BAsO4 (space group C2221)
functional: r²SCAN
atomic volume: 11.1 Å3/atom
lab value: BAsO4 (P3121): volume = 10.25 Å³/atom (diffraction)

LiGdSi2N4 (space group I-4)
functional: r²SCAN
atomic volume: 11.2 Å3/atom

CoLi2NiO4 (space group P2/m)
functional: r2SCAN+U
atomic volume: 8.2 Å3/atom

delafossite CoPdO2 (space group R-3m)
functional: r2SCAN+U
atomic volume: 10.3 Å3/atom

Co3Ni4 (space group I4/mmm)
functional: r²SCAN
atomic volume: 10.6 Å3/atom

YBeAlO4 (space group Pnma)
functional: r²SCAN
atomic volume: 10.4 Å3/atom

Cs2Te2Zn (space group Ibam)
functional: r2SCAN+rVV10
atomic volume: 41.9 Å3/atom

Cu3FeS4 (space group I-42m)
functional: r²SCAN
atomic volume: 17.6 Å3/atom

HfBe2C2 (space group P-3m1)
functional: r²SCAN
atomic volume: 9.2 Å3/atom

Au2FeNi4Pt4 (space group R-3m)
functional: r²SCAN
atomic volume: 14.1 Å3/atom

YBi6Te5 (space group P-3m1)
functional: r2SCAN+D4
atomic volume: 35.0 Å3/atom

GeLi3 (space group R-3m)
functional: r²SCAN
atomic volume: 15.0 Å3/atom

BaFI2In (space group P4/nmm)
functional: optB86b-vdW
atomic volume: 32.8 Å3/atom

SiO2 (space group Ibam)
functional: r²SCAN
atomic volume: 12.9 Å3/atom
lab value: SiO2 (P3221): volume = 12.56 Å³/atom (diffraction)

As2C2V3 (space group P6_3/mmc)
functional: r²SCAN
atomic volume: 12.1 Å3/atom

Al10BeGeO24Zn6 (space group C2)
functional: r²SCAN
atomic volume: 9.4 Å3/atom

MoNa2O4 (space group R-3)
functional: r²SCAN
atomic volume: 18.0 Å3/atom
lab value: MoNa2O4 (Fd-3m): volume = 13.50 Å³/atom (298 K, diffraction)

CsGe2PdRb (space group C2)
functional: r2SCAN+rVV10
atomic volume: 31.4 Å3/atom

As4Hf3NbSi4 (space group C2/m)
functional: r²SCAN
atomic volume: 17.3 Å3/atom

HgC8F15 (space group P-1)
functional: rev-vdW-DF2
atomic volume: 13.8 Å3/atom

C9F6NaSc7Ta4W (space group Cm)
functional: r²SCAN
atomic volume: 12.7 Å3/atom

CoSbSc (space group F-43m)
functional: r²SCAN
atomic volume: 18.9 Å3/atom

4H-CSi (space group P6_3mc)
functional: r2SCAN+rVV10
atomic volume: 10.3 Å3/atom
lab value: CSi (27-layer polytype, R3m): volume = 10.34 Å³/atom (diffraction)

GaO4V (space group I-4)
functional: r2SCAN+U
atomic volume: 19.4 Å3/atom

Al2MgO6Si (space group Cmcm)
functional: r²SCAN
atomic volume: 9.3 Å3/atom

gadolinium aluminum garnet (Al5Gd3O12)
functional: r2SCAN+rVV10
atomic volume: 11.0 Å3/atom

Mn2ZnN (space group Cmcm)
functional: r²SCAN
atomic volume: 11.7 Å3/atom

AlCo8O51Si16TcTi3 (space group P1)
functional: r2SCAN+U+rVV10
atomic volume: 16.2 Å3/atom

GdMg6O12Sr5 (space group P2_1/m)
functional: r²SCAN
atomic volume: 13.2 Å3/atom

Ge24HN31 (space group R3m)
functional: r²SCAN
atomic volume: 10.0 Å3/atom

GeO4Ti (space group I-4m2)
functional: r2SCAN+rVV10
atomic volume: 10.9 Å3/atom

FH2O2Tl (space group C2)
functional: r2SCAN+rVV10
atomic volume: 10.5 Å3/atom